Simulation summary

Crystal & Symmetry & Case & Functional & Remark & Result & measured \\
\hline
Hf$_{2}$CO & R$\bar{3}$m, #166 & - & DFT-PBEsol & - & density of states within about 0.2 eV of the Fermi level 0.262 states/eV per atom; mean Fermi velocity 6.863 10⁵ m/s & - \\
RbO$_{3}$Br & R3m, #160 & - & GW (G₀W₀@PBE) & - & calculated band gap 6.8 eV & - \\
tetragonal BaSrHf2O6 & P4/mmm, #123 & ε_[100] = -0.8%, uniaxial & GLLB-SC & - & calculated smallest direct gap 6.860 eV & - \\
BAs (boron arsenide) & P6$_{3}$/mmc, #194 & - & r²SCAN+rVV10 & - & lattice constant a 3.368 Å; lattice constant c 7.514 Å; density 3.858 g/cm³; mean distance to the nearest neighbour 1.944 Å; shortest distance from B to its first shell of neighbours 1.944 Å; longest distance from B to its first shell of neighbours 1.944 Å & BAs (F-43m): density = 5.22 g/cm³ \\
EuZn$_{2}$Sb$_{2}$ & P$\bar{3}$m1, #164 & 6 GPa & SevenNet-0 (machine-learned potential) & doubtful: it relaxed to a cell whose proportions differ from the given one's by over 8% & volume 24 Å³/atom & - \\
CrGaS$_{2}$I$_{2}$ & - & 2D sheet & PBEsol+U & - & electron affinity 5.3 eV & - \\
BN (boron nitride) & Fmm2, #42 & biaxial ε$_{∥}$ = -0.75%, (010) plane & GFN1-xTB (tight binding) & - & volume 9 Å³/atom & unstrained BN (F-43m): volume = 5.91 Å³/atom (diffraction) \\
RbNaO$_{8}$I$_{2}$ & R3m, #160 & - & PBE0@PBE & - & calculated band gap 5.2 eV & - \\